Simulation summary

At the DFT (PBE) level, InGa<sub>5</sub>N<sub>6</sub> [Cm, No. 8] (+2% biaxial strain parallel to (001)) shows a V/N of 12.8 Å³/atom.

At the DFT (PBE) level, ZnTe [P6<sub>4</sub>22, No. 181] shows a V/N of 26.7 Å³/atom. Measurements on ZnTe (F-43m) find a volume of 28.22 Å³/atom (diffraction).